First-principles data

We ran r2SCAN on FeNi$_{9}$Ga$_{2}$ [P4/mmm] and found that its theoretical band gap is 0.00 eV.
We ran HSE06 on BiSbTeSe2 [R3m] and found that its theoretical band gap is 0.73 eV. When BiSbTeSe2 (alloy, R-3m) is measured, the band gap is 0.26 eV (5 K, onset of infrared transmittance).
We ran r2SCAN on Lu$_{2}$Co$_{2}$I [P6$_{3}$/mmc] and found that its theoretical band gap is 0.00 eV.
When Mg$_{4}$ZrN$_{4}$ [P$\bar{1}$] is calculated with r2SCAN, the theoretical band gap is 1.86 eV.
We ran HSE06 on Rb3Ag3Sb2 [R-3m] and found that its theoretical band gap is 1.74 eV.
When La$_{2}$MnGe$_{4}$ [Amm2] is calculated with r2SCAN, the theoretical band gap is 0.00 eV.
We ran HSE06 on C3H5NS2 [P-1] and found that its theoretical band gap is 3.82 eV.
We ran r2SCAN on Sr$_{2}$Bi$_{2}$Se$_{5}$ [P$\bar{3}$m1] and found that its theoretical band gap is 1.14 eV.
When ErPdSb [F-43m] is calculated with HSE06 (remark: 4f levels left out), the theoretical band gap is 0.43 eV. When it is measured, the band gap is 0.28 eV (polycrystal, Arrhenius slope of high-temperature resistivity).
We ran HSE06 on Li$_{2}$HgSnSe$_{4}$ [I$\bar{4}$2m] and found that its theoretical band gap is 1.75 eV. In experiments on Li2HgSnSe4 (Pmn21), the band gap is 1.93 eV (single crystal).
We ran HSE06 on Al$_{4}$SnO$_{8}$ [C2/m] and found that its theoretical band gap is 5.47 eV.
We ran HSE06 on GaGeAs [Imm2] and found that its theoretical band gap is 1.12 eV.
When HgSO$_{4}$·H$_{2}$O [Pna2$_{1}$] is calculated with HSE06, the theoretical band gap is 3.84 eV.
We ran GW (G₀W₀@HSE06) on Al$_{2}$GeSe [I$\bar{4}$2d] and found that its theoretical band gap is 2.23 eV.
When pyrophosphoryl fluoride [Cmcm] is calculated with HSE06+D3, the theoretical band gap is 8.02 eV.
We ran HSE06 on NdOsI [P-3m1] (remark: 4f levels left out) and found that its theoretical band gap is 0.00 eV.
We ran HSE06 on Sr$_{3}$In(BO$_{3}$)$_{3}$ [R$\bar{3}$] and found that its theoretical band gap is 5.63 eV.
We ran HSE06 on CaO [Pm-3m] and found that its theoretical band gap is 4.48 eV. When CaO (rocksalt, Fm-3m) is measured, the band gap is 6.9 eV.
We ran HSE06 on Cs$_{4}$InI$_{5}$ [I4] and found that its theoretical band gap is 3.67 eV.
We ran HSE06+D3 on Cd$_{3}$Zn$_{2}$TeSe$_{4}$ [Imm2] and found that its theoretical band gap is 1.34 eV.
We ran HSE06 on CrP2O6 [C2/c] and found that its theoretical band gap is 3.37 eV.
When SnGe$_{3}$Te$_{4}$ [Pm$\bar{3}$m] is calculated with HSE06, the theoretical band gap is 0.00 eV.
We ran an optimally tuned hybrid on diphosphorus trisulfide [C2/m] and found that its theoretical band gap is 0.63 eV.
We ran r2SCANh on hexagonal perovskite Ba$_{5}$Ta$_{4}$O$_{15}$ and found that its theoretical band gap is 4.45 eV. As measured, Ba5Ta4O15 (P-3m1) has a band gap of 3.9 eV (layered perovskite type, powder).